First-principles data

According to PBEsol, monoclinic Ga$_{2}$ScInN$_{4}$ (P2/m) has a volume per atom of 10.6 Å³ per atom. According to GFN1-xTB (tight binding), tetragonal GeSi$_{5}$N$_{8}$ (I$\bar{4}$) (under an applied pressure of 8 GPa) has a volume per atom of 10.3 Å³ per atom. According to PBEsol, Ge2N2O (Cmc21) (+0.8% biaxial strain in the (001) plane) has a total energy per atom referenced to zero strain of 0.864 meV/atom and a mean in-plane normal stress in the tension-positive convention of 1.561 GPa. According to PBEsol, monoclinic KRbY$_{2}$Cd$_{2}$As$_{4}$ (Cm) ((001) in-plane biaxial strain of +3%, no out-of-plane cell relaxation) has a harmonic mean of the directional hole effective masses of 0.345 m_e, a total energy per atom referenced to zero strain of 13.69 meV/atom and a mean in-plane normal stress in the tension-positive convention of 2.687 GPa. At the MACE-MPA-0 (machine-learned potential) level, NbMoN2 (Pmm2) shows an incompressibility of 393 GPa. According to HSE06@PBE, tetragonal HfO$_{2}$ (P4$_{2}$/nmc) (-0.75% (001) biaxial strain) has a calculated energy band gap of 6.49 eV. In experiments on unstrained HfO2 (amorphous), the band gap is 5.7 eV (electron energy loss spectroscopy). At the r²SCAN level, rhombohedral Y$_{4}$AgHg$_{2}$Cd (R$\bar{3}$m) shows a crystal density of 8.076 g/cm3, an average distance from each atom to its closest neighbor of 3.157 Å, a unit-cell parameter a of 5.219 Å, a c-axis lattice parameter of 25.55 Å and an average distance from the Cd site to its 14 nearest neighbors of 3.409 Å. According to PBEsol, Zr3V3C4 (P3m1) has a formation energy of -0.46 eV atom⁻¹. At the GFN1-xTB (tight binding) level, 15R-SiC (R3m) (-1% (0001) biaxial strain) shows a volume per atom of 11.1 Å³ per atom. In the lab, unstrained SiC (P3m1) shows a volume of 10.34 Å³/atom (diffraction). According to PBE+U, NaLi2Mn6O12 (P-3) has a maximum local spin moment of 3.680 Bohr magnetons. According to rSCAN, trigonal TaNb$_{4}$CN$_{4}$ (P3m1) has an electronic density of states near the Fermi level (within about 0.2 eV) of 0.289 states/eV per atom. According to PBE, tetragonal CdZn$_{3}$S$_{2}$Te$_{2}$ (P$\bar{4}$m2) ((001) in-plane biaxial strain of +1.6%, no out-of-plane cell relaxation) has an average distance from each atom to its closest neighbor of 2.553 Å, a d$_{min}$(S–first shell) of 2.448 Å and a d$_{max}$ from S to its first coordination shell of 2.462 Å.